HgZn₂Cd₂MgO₆ [Cm, #8] by SevenNet-l3i5 (machine-learned potential) → E_f -1.25 eV per atom
Nb₂SrPbO₆ [I4̄2m, #121] by MACE-MPA-0 (machine-learned potential) → E_f -2.50 eV per atom
Fe₄InAuSe₈ [F4̄3m, #216] by r2SCAN (remark: doubtful: it includes the strain energy of another functional's geometry) → E_f -0.18 eV per atom
CdZnSn2O6 [R3], R3 order with 23% unlike pairs by MACE-MPA-0+D3(BJ) (machine-learned potential) → E_f -1.63 eV per atom
AlGaMgS4, sheet by PBE → E_f -0.87 eV per atom
Cd₃SO₆ [P2₁/m, #11] by MACE-MPA-0 (machine-learned potential) (remark: doubtful: it includes the strain energy of another functional's geometry) → E_f -1.32 eV per atom
Ge2N2O [Cmc21] by LDA (remark: doubtful: it includes the strain energy of another functional's geometry) → E_f -0.79 eV per atom
Ge₂ZrNbO₆ [Pmm2, #25] by PBEsol → E_f -2.08 eV per atom
PbInSe₂ [P4/mmm, #123] by AM05 → E_f -0.45 eV per atom
Mo₂Se₃Te, free-standing 2D crystal by PET-OMAD-S (machine-learned potential) → E_f -0.58 eV per atom
CoNiSi2Sb2 [R3m] by LDA → E_f 0.00 eV per atom
RhHf₂ [I4/mcm, #140] by revTPSS → E_f -0.55 eV per atom [experimental value: RhHf2 (Fd-3m): formation enthalpy = -201 kJ/mol (give or take 0.016)]
WCaBa₂S₆ [I4/m, #87] by r2SCAN (remark: doubtful: it includes the strain energy of another functional's geometry) → E_f -1.62 eV per atom
4H-zinc monosulfide [P6₃mc, #186] by LDA → E_f -0.97 eV per atom [experimental value: ZnS (phase not stated): formation enthalpy = -202.9 kJ/mol (298 K)]
Pb₄SnSTe₄ [R3m, #160] by rev-vdW-DF2 → E_f -0.42 eV per atom
W₃VSi₄ [Pmm2, #25] by BLYP (remark: doubtful: it includes the strain energy of another functional's geometry) → E_f 0.14 eV per atom